Computed values

When orthorhombic antimony selenide in Pnma (biaxial ε$_{∥}$ = -2%, (100) plane) is calculated with PBE+D3(BJ) (remark: doubtful: the k-points may have missed a band edge, or a crossing of bands), the m$_{h}$* (harmonic average over directions) is 0.655 m0.
We ran DFT (r2SCAN) on trigonal CdZn$_{2}$Se$_{3}$ in P3m1 (uniaxial [11$\bar{2}$0] strain of +1.5%, laterally clamped) and found that its m$_{h}$* (harmonic average over directions) is 0.359 m0, its E(ε) − E(0) is 1.490 meV atom⁻¹ and its applied uniaxial stress (σ > 0 for tension) is 1.277 GPa.
We ran PBE+D3(BJ) on trigonal HfZrSnS$_{6}$ in P3m1 and found that its m$_{h}$* (harmonic average over directions) is 0.708 m0.
We ran DFT-PBE on a 2D sheet of Sb$_{2}$OTe$_{2}$ (biaxially strained in plane by -1.5%) and found that its m$_{h}$* (harmonic average over directions) is 0.463 m0, its E(ε) − E(0) is 3.261 meV atom⁻¹ and its mean in-plane stress (σ$_{xx}$ + σ$_{yy}$)/2 (negative in compression) is -0.710 N/m.
We ran DFT-PBE on hexagonal InGa$_{2}$N$_{3}$ in P6$_{3}$mc (biaxial ε$_{∥}$ = -0.5%, (0001) plane) and found that its m$_{h}$* (harmonic average over directions) is 0.239 m0, its E(ε) − E(0) is 0.694 meV atom⁻¹ and its mean in-plane stress σ$_{∥}$ (positive = tensile) is -1.562 GPa.
When tetragonal CsCuTiN$_{2}$ in P$\bar{4}$m2 is calculated with DFT-PBE, the m$_{h}$* (harmonic average over directions) is 0.845 m0.
We ran DFT-PBE on trigonal scandium oxide in P$\bar{3}$m1 and found that its m$_{h}$* (harmonic average over directions) is 0.836 m0.
We ran DFT-PBEsol on Sc3InAl2N6 in Cm (remark: doubtful) and found that its m$_{h}$* (harmonic average over directions) is 1.677 m0.
We ran DFT-PBEsol on monoclinic ordered Hf$_{0.5}$Zr$_{0.5}$O$_{2}$ in P2$_{1}$/m (remark: doubtful) and found that its m$_{h}$* (harmonic average over directions) is 1.835 m0.
We ran DFT-PBE on orthorhombic Cs$_{2}$TeSe$_{2}$ in Cmc2$_{1}$ and found that its m$_{h}$* (harmonic average over directions) is 1.613 m0.
We ran DFT-PBEsol on a 2D sheet of Bi$_{2}$InSbTe$_{6}$ and found that its m$_{h}$* (harmonic average over directions) is 0.467 m0.
When MnBi2Te4 in R-3m is calculated with rev-vdW-DF2, the m$_{h}$* (harmonic average over directions) is 0.267 m0 and the maximum spin magnetic moment on a single atom is 4.163 μB. In experiments on it, the ordered moment is 4.04 μB (for Mn, 10 K, neutron powder diffraction).
We ran DFT (r2SCAN) on BaSrHf₂O₆ in P4/mmm (uniaxial [001] strain of +1%) (remark: doubtful) and found that its m$_{h}$* (harmonic average over directions) is 1.273 m0.
We ran DFT-PBEsol on hexagonal ordered Sr$_{0.5}$Ca$_{0.5}$O in P$\bar{6}$m2 and found that its m$_{h}$* (harmonic average over directions) is 0.774 m0.
When rhombohedral C$_{3}$Si$_{2}$ in R3m is calculated with revPBE, the m$_{h}$* (harmonic average over directions) is 0.631 m0.
When hexagonal ordered Ge$_{0.5}$Si$_{0.5}$O$_{2}$ in P$\bar{6}$m2 (under an applied pressure of 8 GPa) is calculated with DFT (r2SCAN) (remark: doubtful), the m$_{h}$* (harmonic average over directions) is 1.817 m0.